Ag2CuRuO4 [P2/m] by r²SCANh => energy of formation -0.7 eV per atom
Ca2AuZn3 [Cm] by DFT (r2SCAN) => bulk modulus 58 GPa
hexagonal La2O2S by DFT (r2SCAN) => volume 20 Å³ per atom [experiment: volume = 19.70 Å³/atom (diffraction)]
magnesium mercury zinc selenide MgHgZn2Se4 [I-42m], temperature: 300 by hybrid DFT (HSE06) => lattice thermal conductivity in its best direction at 300 K by the Boltzmann equation in HSE06 3.42 W/(m K), mean lattice thermal conductivity with one isotope of each element at 300 K by the Boltzmann equation in HSE06 3.36 W/(m K), share of the heat-carrying phonons' scattering that is by four-phonon collisions at 300 K by the Boltzmann equation in HSE06 20.8 %, free path beyond which half of the heat is carried at 300 K by the Boltzmann equation in HSE06 64.4 nm, lattice thermal conductivity along a at 300 K by the Boltzmann equation in HSE06 3.42 W/(m K), lattice thermal conductivity along b at 300 K by the Boltzmann equation in HSE06 3.42 W/(m K)
Zn2TeS [I-42d], temperature: 600, bands: hse06, carriers: electrons, doping: 19 by perturbation theory (r²SCAN) => electronic permittivity, as AMSET was given it 6.8
Bi2O2(SO4) [C2/c] by hybrid DFT (HSE06) => energy of formation -1.3 eV per atom
CsInI2 [R-3m] by r²SCAN+rVV10 => computed band gap 2.6 eV
Cu2ZnSnTe3Se [P1], temperature: 300 by DFT (r2SCAN) => lattice thermal conductivity along c at 300 K by the Boltzmann equation in r2SCAN 7.50 W/(m K)
CeNiTl [P-62m] by DFT (r2SCAN) => density 10.26 g/cm³, energy above competing phases 68 meV/atom, cohesive energy 3.90 eV/atom, states at Fermi level 1.35 per eV per atom
sodium tantalum oxide Na5TaO5 [C2/c] by Boltzmann equation in r²SCAN => share of the lattice thermal conductivity that is tunnelling between modes at 300 K by the Boltzmann equation in r2SCAN 14.80 %, ratio of the lattice thermal conductivity in r2SCAN at 300 K in the best direction to that in the worst 1.4, lattice thermal conductivity in r2SCAN at 300 K in the worst direction 2.64 W/(m K), mean width of the phonons, as a share of their frequency, in r2SCAN at 300 K 3.3 %, mean lattice thermal conductivity at 300 K by the Boltzmann equation in r2SCAN 3.07 W/(m K)
Ag3ZnIn intermetallic [P-1], (201)-oriented surface by DFT (r2SCAN) => surface energy 0.7 J/m²
BaCaSn intermetallic [Pnma], temperature: 300, bands: hse06, carriers: electrons, doping: 19 by phonons at Γ and the response to a field (r²SCAN) => static permittivity, as AMSET was given it 26.0, polar phonon's effective energy 15 meV
GeSbTe3 [R3m] by r²SCAN+rVV10, from the Fermi surface => mean plasma frequency 3.95 eV
hafnium oxide HfO2 [Pbcn] by DFT (r2SCAN) => computed band gap 5.3 eV [experiment: HfO2 (phase not stated): band gap = 5.8 eV (approximate)]
Er2Mo2Si2C [C2/m] by DFT (r2SCAN) => bulk modulus 151 GPa
potassium copper telluride KCuTe [P63/mmc] by HSE06, on the structure from r²SCAN => electronic permittivity in HSE06 5.67